We ran DFT (r2SCAN) on Hf1 La2 Ni1 O6 (P21/c) and found that its bulk modulus is 162 GPa.
We ran DFT (r2SCAN) on a (0001) slab of C8 Hf4 S5 Zr8 (R3m) and found that its work function is 6.72 eV.
We ran DFT (r2SCAN) on Sr4PbO6 (R-3c) and found that its formation energy is -2.49 eV per atom.
We ran the Hubbard-I limit (on PBEsol, with multiplets scaled to measurement) on Ga1 Nd1 O12 Pb2 Sr1 Ti3 (P1) and found that its f ion's valence in the Hubbard-I limit is 3 and its energy to bring an electron from the filled bands into the f shell, in the Hubbard-I limit is 4.4 eV.
We ran DFT (r2SCAN) on the (01-18) surface of TiTa3Re4 (R-3m) and found that its work function is 4.77 eV.
We ran DFT (r2SCAN) on LiCoSi2O6 (C2/c) and found that its computed band gap is 1.95 eV.
When Ag6 Al6 Hg1 O13 (P-1) is calculated with DFT (r2SCAN), the magnetic moment is 0.00 μB per atom.
We ran DFT (r2SCAN) on a (001) slab of Ca1 O4 Zr2 (Cmcm) and found that its work function is 3.09 eV.
We ran DFT (r2SCAN) on Pa3 Pt4 Y1 (P-1) and found that its volume is 22.1 Å³ per atom.
When Co1 Nb1 Ni1 Si2 Ti1 (Pmc21) is calculated with DFT (r2SCAN), the volume is 13.1 Å³ per atom.
When Al2 Zr3 (P42/mnm) (compare: mixture) is calculated with BEEF-vdW against the same mixture relaxed again, the energy in BEEF-vdW above the mixture of its competing phases is 34 meV per atom.
We ran hybrid DFT (HSE06) on Ce2ZrO6 (C2/c) and found that its computed least direct gap is 3.70 eV.
We ran hybrid DFT (HSE06) on Al2 B3 La3 O12 (Ia-3d) and found that its computed least direct gap is 3.63 eV.
When Be3 Mg2 Te5 (P21) is calculated with r2SCAN+rVV10, the bulk modulus is 50 GPa.
When a (102) slab of In1 O6 Pa1 Ra2 (P4/mmm) is calculated with DFT (r2SCAN) (remark: may be polar), the surface energy is 1.17 J/m².
When SrPr2Sc2O7 (P21) is calculated with r2SCAN+rVV10, the density-of-states mass of the electrons is 3.11 mₑ, the density-of-states mass of the holes is 7.41 mₑ, the electrons' least distance to the next band, among the states near their edge is 0.27 eV, the electron mass in the lightest direction is 0.95 mₑ, the electron mass in the heaviest direction is 11.97 mₑ and the distance from the electrons' edge to the other spin's is 0.00 eV.
We ran DFT (r2SCAN) on Ag1 Rh5 Sn2 (I41/amd) and found that its formation energy is -0.23 eV per atom.
When a (211) slab of Be6 Mg4 O25 P6 (P23) is calculated with DFT (r2SCAN), the surface energy is 0.80 J/m².
We ran RPBE on the (101) surface of YPtGe (Pnma) and found that its adsorption energy of H by RPBE is -0.36 eV, its adsorption energy of CH3 by RPBE is 0.77 eV and its adsorption energy of H less that of CH3 by RPBE is -1.12 eV.
When ordered Cs0.5Li0.5Sn (P63/mmc) is calculated with r2SCAN+rVV10, the density is 4.21 g/cm³, the energy above competing phases is 31 meV/atom and the cohesive energy is 2.71 eV/atom.
When CuAu-type NbIr is calculated with DFT (r2SCAN), the formation energy is -0.59 eV per atom.
We ran DFT (r2SCAN) on a (130) slab of Be1 Ta1 (Cmcm) and found that its surface energy is 3.01 J/m².
When Pb5 S1 Se9 Sn5 (Cm) is calculated with vdW-DF3-opt2, the barrier to sliding is 2.01 meV/Å².
When ordered Ga1.5Al0.5O3 (P-1) is calculated with hybrid DFT (HSE06), the computed band gap is 4.63 eV. Measurements on Ga1.5Al0.5O3 (alloy, monoclinic beta, C2/m) find a band gap of 5.15 eV (film, XPS energy loss onset).